DFT results

When rock-salt NaBr (Fm-3m) (+1.5% biaxial strain in the (001) plane) is calculated with PW91, the calculated energy gap is 4.03 eV. As measured, unstrained NaBr (Fm-3m) has an optical gap of 6.7 eV (lowest absorption peak).
We ran PBE on tetragonal NbSiC2 (P-4m2) and found that its lowest Γ-point phonon frequency excluding acoustic modes (imaginary reported as negative) is 194.4 1/cm.
We ran LDA on GaAlSb2 (R3m) and found that its mean atomic volume is 28.1 Å^3/atom.
When 1T-NiTe2 (uniaxial strain ε = -3% along [0001]) is calculated with LDA, the mean atomic volume is 21.1 Å^3/atom. Experimentally, unstrained NiTe2 (P-3m1) has a volume of 22.94 Å³/atom (diffraction).
We ran PBE+D3 on Al4AsPSb2 (Pm) and found that its ΔEf is -0.34 eV atom⁻¹.
When β-GaAlO3 (C2/m) is calculated with MACE-MPA-0 (machine-learned potential), the mean atomic volume is 10.2 Å^3/atom.
We ran r²SCAN on hexagonal Nb2AlC (P6_3/mmc) (at the lattice parameters of Zr2AlC) and found that its density of states within about 0.2 eV of the Fermi energy is 0.476 states/eV per atom.
When trigonal PbSbAsO6 (P-31c) (biaxial ε∥ = +1.2%, (0001) plane) is calculated with LDA, the mean atomic volume is 13.5 Å^3/atom.
We ran HSE03 on orthorhombic ordered Zr0.5Ti0.5O2 (P2_12_12) and found that its calculated energy gap is 3.96 eV. In experiments on Zr0.5Ti0.5O2 (alloy, Pbcn), the band gap is 3.65 eV (diffuse reflectance at room temperature).
We ran PBE on TiNb2TaO8 (Pm) (+1.2% biaxial strain in the (010) plane) (remark: doubtful) and found that its magnetic moment per atom is 0.02 μ_B/atom.
When tetragonal HfSiSe (P4/nmm) is calculated with r²SCAN (remark: doubtful), the elastic stiffness constant C44 is 93.87 GPa, the isotropic Poisson ratio (VRH) is 0.232, the longitudinal wave velocity of the polycrystalline aggregate is 4.868 km/s, the transverse wave speed cT in a polycrystalline solid is 2.875 km/s and the Debye temperature from elastic wave velocities is 361.5 K.
We ran PET-OMat-S (machine-learned potential) on orthorhombic Ga2AlAs3 (Imm2) (biaxial ε∥ = +1.6%, (001) plane) and found that its mean atomic volume is 24.1 Å^3/atom.
We ran PBEsol on α-Si3N4 (uniaxial strain ε = -0.5% along [11-20]) and found that its ⟨ε⊥⟩ is 0.125 %.
When orthorhombic Mo3NbC3Si (Immm) is calculated with r²SCAN, the mean atomic volume is 11.9 Å^3/atom.
When tetragonal ordered Cd0.8Hg0.2Se (I-4) is calculated with Stillinger-Weber (force field), the elastic stiffness constant C44 is 32.96 GPa.
When Pb7Bi4Se13 (C2/m) (+0.5% uniaxial strain along [100]) is calculated with r2SCAN+rVV10, the electron effective mass is 0.16 mₑ.
When monoclinic NiN6H12O4 (C2/m) is calculated with rev-vdW-DF2, the magnetic moment per atom is 0.09 μ_B/atom.
We ran GFN1-xTB (tight binding) on monoclinic ordered Ta0.25Nb0.75S2 (P2/m) (remark: doubtful: this method may have relaxed the cell to another structure than the given one) and found that its mean atomic volume is 16.4 Å^3/atom.
When rhombohedral Na3AsS3 (R3c) is calculated with PBEsol, the ρ is 2.644 g/cm3, the average distance from each atom to its closest neighbor is 2.506 Å, the unit cell dimension a is 11.34 Å, the cell parameter along the c axis is 8.127 Å and the average Na-site bond length (3 nearest neighbors) is 2.818 Å. Experimentally, Na3AsS3 (P213) has a density of 2.47 g/cm³.
When niningerite (MgS) is calculated with PBE, the static k value is 16.0. Experiment gives it a static permittivity of 11 (rock salt).
When hcp Rh (P6_3/mmc) is calculated with BLYP, the mean atomic volume is 15.0 Å^3/atom. Experiment gives Rh (Fm-3m) a volume of 13.75 Å³/atom (diffraction).
We ran PET-OMat-S (machine-learned potential) on orthorhombic V2O5 (Pmm2) and found that its mean atomic volume is 11.0 Å^3/atom. Measurements on V2O5 (Pmmn) find a volume of 12.80 Å³/atom (292 K, diffraction).
When tetragonal Gd2O2Te (I4/mmm) is calculated with PBEsol, the calculated energy gap is 1.06 eV.
When Pb3Ti2SnO9 (P4mm) (+1.5% biaxial strain in the (001) plane, other dimensions held) is calculated with HSE06 (remark: doubtful: it includes the strain energy of another functional's geometry), the strain energy per atom is 6.617 meV per atom.
We ran PBEsol on cubic NiPdSi (F-43m) and found that its mean atomic volume is 13.7 Å^3/atom.
When monoclinic ordered Ge0.5Si1.5C3 (Cm) (biaxial ε∥ = -1.2%, (010) plane) is calculated with r²SCAN, the unit cell dimension a is 16.17 Å, the b is 2.819 Å, the cell parameter along the c axis is 4.361 Å, the ρ is 3.943 g/cm3, the average distance from each atom to its closest neighbor is 1.713 Å and the minimum first-shell distance around C is 1.537 Å.
We ran PBE on half-Heusler MnPdSb (antiferromagnetic order between adjacent (111) planes) and found that its calculated energy gap is 0.00 eV.
We ran WC on monoclinic Ag3Cu3Al2 (Pm) and found that its density of states within about 0.2 eV of the Fermi energy is 0.266 states/eV per atom.
When rhombohedral Mn2Se3 (R-3c) (at the lattice parameters of Mn2S3) is calculated with HSE06, the maximum local spin moment is 3.191 μ_B.
When tetragonal MnFePtNi9 (P4mm) (biaxial ε∥ = -0.8%, (110) plane) is calculated with MACE-MPA-0 (machine-learned potential), the strain energy per atom is 1.848 meV per atom and the ⟨σ∥⟩ (tension positive) is -3.208 GPa.
When Rb2PbCdF6 (P4/mmm) is calculated with PBEsol, the electron effective mass is 0.55 mₑ.
We ran LDA on monoclinic In5GaNAs5 (Cm) (under uniaxial strain of +1.5% in the [001] direction, other dimensions fixed) and found that its strain energy per atom is 1.633 meV per atom and its uniaxial stress σ (positive in tension) is 1.410 GPa.